K3B6O10Br [R3m]
functional: HSE06
unit cell dimension a: 10.12 Å
c lattice constant: 8.944 Å
lab value: a = 10.125, c = 8.869 Å (296 K, diffraction)

tetragonal Fe2Co5Ni2Si [#123]
functional: PBEsol
volume: 10.5 A^3/atom

monoclinic Rb2Na2Pb4Sb3As [#8]
functional: PET-MAD-S 1.6 (machine-learned potential)
polycrystalline shear wave velocity: 1.447 km/s
θ_D from elastic constants: 145.9 K

hexagonal Pt2B [#194]
functional: BLYP
electronic density of states near the Fermi level (within about 0.4 eV): 0.494 states/eV per atom

CoNi3B4 [Cm]
functional: PBEsol
enthalpy of formation: -0.33 eV per atom

tetragonal Ba3Pd4Au4 [#121], neutral Ba vacancy, 33-atom cell
functional: PBEsol
electronic density of states near the Fermi level (within about 0.4 eV): 0.512 states/eV per atom

Zr3NbBi, (001) film, about 11 Å thick (on the ordered crystal's own axes), with Sb for the outermost Bi
functional: rMS-RPBEl
electronic density of states near the Fermi level (within about 0.2 eV): 1.272 states/eV per atom

orthorhombic TaAsTe(001) [#71], 19.3 Å film
functional: r²SCAN+SOC
remark: doubtful: it includes the strain energy of another functional's geometry
surface energy: 1.13 J/m2

orthorhombic WIrO4(010) [#65], 10.0 Å film
functional: PBEsol
electronic density of states near the Fermi level (within about 0.2 eV): 0.430 states/eV per atom

RuPt4NiGe4 [Amm2], neutral Ge vacancy (next to 6 Pt and 1 Ru), 30-atom cell
functional: r2SCAN
average outward movement of the atoms coordinating the defect site: -0.059 Å
largest host-atom relaxation distance: 0.135 Å

WAlO4 [C2/m], Na substituting for Al, 1 in 6
functional: MS1
computed largest spacing between adjacent energy levels near the Fermi level: 1.623 eV
computed HOMO-LUMO gap: 1.623 eV

Mn3Sn [P63/mmc], (10-10) surface, 4.6 Å film
functional: r2SCAN
remark: doubtful
surface energy: 1.02 J/m2